Calculated properties

* GeSi₂ [I4̄m2], under biaxial strain of -0.5% in the (001) plane: GGA-PBEsol volume per atom 21 Å^3/atom
* PdAuAg₂ [Pmm2], under biaxial strain of -2% in the (001) plane: PET-MAD-S 1.6 (machine-learned potential) volume per atom 17 Å^3/atom
* CuCd₄As₃ [P6̄m2], P = 6 GPa: GGA-PBEsol volume per atom 19 Å^3/atom
* MgHgS₂ [R3m]: DFT-LDA volume per atom 23 Å^3/atom
* NbWMo₃ [Fmm2], under biaxial strain of -1% in the (001) plane: revPBE volume per atom 16 Å^3/atom
* titanium dioxide (TiO₂) [C222₁]: DFT-LDA volume per atom 24 Å^3/atom [observed: TiO2 (P42/mnm): volume = 10.39 Å³/atom (300 K, diffraction)]
* GeSi₄C₇ [P6̄]: DFT-LDA volume per atom 13 Å^3/atom
* rock-salt strontium selenide: PBE+D3 volume per atom 31 Å^3/atom [observed: volume = 30.23 Å³/atom (diffraction)]
* CdZnSSe [P3m1]: GGA-PBE volume per atom 25 Å^3/atom
* cadmoselite (cadmium selenide): Stillinger-Weber (force field) volume per atom 28 Å^3/atom [observed: volume = 28.05 Å³/atom (diffraction)]
* bismuth antimonide (BiSb) [R3m]: GGA-PBEsol volume per atom 32 Å^3/atom
* In₂PSb [P3m1], under biaxial strain of -1% in the (0001) plane: DFT-LDA volume per atom 29 Å^3/atom
* SnGe₉ [Imm2]: PET-MAD-S 1.6 (machine-learned potential) volume per atom 24 Å^3/atom
* HfTi [Pm-3m]: GGA-PBEsol volume per atom 19 Å^3/atom
* B₁₃Ge₂ [R3̄m]: GGA-PBE volume per atom 9 Å^3/atom
* GaAlNP [P3m1], under biaxial strain of +1% in the (0001) plane: DFT-LDA volume per atom 15 Å^3/atom
* NbWCN [P3m1], +0.75% biaxial strain in the (0001) plane: MACE-MPA-0 (machine-learned potential) volume per atom 11 Å^3/atom
* YAlO3 [R-3c]: PW91 volume per atom 10 Å^3/atom [observed: YAlO3 (P63/mmc): volume = 12.34 Å³/atom (diffraction)]
* GaAl2P3 [Cm], +3% uniaxial strain along [001]: GGA-PBE volume per atom 21 Å^3/atom
* PdCo₃ [P4/mmm]: PW91 volume per atom 12 Å^3/atom
* Ti3Mo3Al2C4 [P3m1], at 10 GPa: r²SCAN volume per atom 12 Å^3/atom
* Fe5Co2 [Fmmm]: EAM (force field) volume per atom 12 Å^3/atom
* Sc₂GaAl₂N₅ [Imm2]: SevenNet-0 (machine-learned potential) volume per atom 12 Å^3/atom
* NaLiClI [R3m], at 2 GPa: GGA-PBE volume per atom 24 Å^3/atom
* niobium nitride (NbN) [Fm3̄m]: GGA-PBE volume per atom 11 Å^3/atom [observed: volume = 10.57 Å³/atom (diffraction)]
* Ba₂ZrPbO₆ [Fm3̄m], under biaxial strain of +1.5% in the (111) plane: PET-OMat-S (machine-learned potential) volume per atom 16 Å^3/atom
* CdZnSe₂ [P3m1]: rSCAN volume per atom 26 Å^3/atom
* In₂GaAlSb₄ [P3m1]: PET-OMat-S (machine-learned potential) volume per atom 33 Å^3/atom
* GeSi₃C₄ [P3m1], under biaxial strain of -1% in the (0001) plane: GGA-PBEsol volume per atom 11 Å^3/atom
* Co₂Au₃In₃ [P3m1], -3% [0001] uniaxial strain: rVV10 volume per atom 22 Å^3/atom
* Pb2CuCdO4 [P4/mmm]: GGA-PBE volume per atom 17 Å^3/atom
* CSi₅ [P6̄m2], under biaxial strain of -0.5% in the (0001) plane: GGA-PBEsol volume per atom 16 Å^3/atom